With PET-OMat-S (machine-learned potential), we obtain for Sc2La2Sb2P (I4/mmm, no. 139) an atomic volume of 27.9 Å3/atom.
Calculations on Sr5CaZn4 (P4/mmm) with r²SCAN+D3(BJ)-ATM yield an atomic volume of 32.3 Å3/atom.
Calculations on Ni5MnPd2Pt4Fe4 (P2/m, no. 10) with DFT-r2SCAN yield an atomic volume of 13.1 Å3/atom.
With DFT-r2SCAN, we obtain for Gd2S3-type Y2O3 (Pnma, no. 62) an atomic volume of 12.8 Å3/atom. Measurements on Y2O3 (Ia-3) find a volume of 15.07 Å³/atom (298 K, diffraction).
With MACE-MPA-0 (machine-learned potential), we obtain for Sr3Au2Sn4 (C2/m) an atomic volume of 29.3 Å3/atom.
With DFT-PBEsol, we obtain for Nb3SiN (Cmcm) an atomic volume of 13.8 Å3/atom.
With DFT-PBEsol, we obtain for CeN (Fm-3m) an atomic volume of 15.5 Å3/atom. In the lab, it shows a volume of 15.73 Å³/atom (diffraction).
Calculations on GaAlCuLiSe4 (I-4, no. 82) with PET-MAD-S 1.6 (machine-learned potential) yield an atomic volume of 22.3 Å3/atom.
With DFT-PBEsol, we obtain for CdSiO3 (R-3, no. 148) an atomic volume of 10.4 Å3/atom. Experiment gives CdSiO3 (P21/c) a volume of 12.62 Å³/atom (293 K, diffraction).
With DFT-PBEsol, we obtain for CrRbSe2 (R-3m, no. 166) an atomic volume of 23.8 Å3/atom.
With r²SCAN+D3(BJ), we obtain for ScSbSeTe2 (C2/m, no. 12) an atomic volume of 30.0 Å3/atom.
With DFT-PBEsol, we obtain for Li2BaSrBi2 (C2/m) an atomic volume of 30.2 Å3/atom.
Calculations on Zn2CuTi3 (P4/mmm, no. 123) with DFT-r2SCAN yield an atomic volume of 14.8 Å3/atom.
With SevenNet-0 (machine-learned potential), we obtain for SnHg3Se4 (Pmn21) an atomic volume of 32.4 Å3/atom.
Calculations on InGaAl6P4As4 (Imm2) with MS-PBEl yield an atomic volume of 22.6 Å3/atom.
With DFT-r2SCAN, we obtain for ScY2C (C2/c, no. 15) an atomic volume of 23.7 Å3/atom.
Calculations on chalcopyrite SnCdAs2 with DFT-r2SCAN yield an atomic volume of 28.4 Å3/atom.
With DFT-HSE06, we obtain for Ba4P2O (Cmce, no. 64) an atomic volume of 31.7 Å3/atom.
With DFT-HSE06, we obtain for MnO (P42/mmc, no. 131) (remark: doubtful) an atomic volume of 13.5 Å3/atom. As measured, MnO (Fm-3m) has a volume of 10.96 Å³/atom (diffraction).
With DFT-PBEsol, we obtain for AlGa2As2P (F222, no. 22) an atomic volume of 17.5 Å3/atom.
With MACE-MPA-0 (machine-learned potential), we obtain for Ti2Pt3Ni3 (Pmmm) an atomic volume of 13.6 Å3/atom.
Calculations on Ga2In3AsSb4 (Imm2, no. 44) with MACE-MPA-0+D3(BJ) (machine-learned potential) yield an atomic volume of 31.1 Å3/atom.
With SevenNet-0 (machine-learned potential), we obtain for In3Yb (Pm-3m, no. 221) an atomic volume of 25.7 Å3/atom. When it is measured, the volume is 24.60 Å³/atom (diffraction).
With DFT-PBEsol, we obtain for Ca2AsH (P4/nmm, no. 129) an atomic volume of 19.3 Å3/atom.
With DFT-r2SCAN, we obtain for Li5Lu (C2/m, no. 12) an atomic volume of 22.0 Å3/atom.
With PET-MAD-S 1.6+D3(BJ) (machine-learned potential), we obtain for ZnBeTe2 (Pmc21, no. 26) an atomic volume of 25.1 Å3/atom.
With r²SCAN+rVV10, we obtain for LiMnF4 (P21/c) an atomic volume of 10.7 Å3/atom.
With DFT-r2SCAN, we obtain for Hg4Zn3STe6 (Cm, no. 8) an atomic volume of 30.8 Å3/atom.
With DFT-r2SCAN, we obtain for ZnAgScY (F-43m, no. 216) an atomic volume of 21.4 Å3/atom.
Calculations on Ga5AlSr (P4mm, no. 99) with DFT-PBEsol yield an atomic volume of 21.0 Å3/atom.
With SevenNet-0 (machine-learned potential), we obtain for Ta3In (Pm-3n) an atomic volume of 19.0 Å3/atom.
With DFT-r2SCAN, we obtain for Li4Cs4SeS3 (Cm, no. 8) an atomic volume of 36.2 Å3/atom.